C15 ScIr2 in Fd-3m by HSE06+D3 -> mean atomic volume 15.9 Å^3/atom [lab value: volume = 16.53 Å³/atom (diffraction)]
C15 NdPt2 by optB86b-vdW -> mean atomic volume 19.4 Å^3/atom [lab value: volume = 18.98 Å³/atom (diffraction)]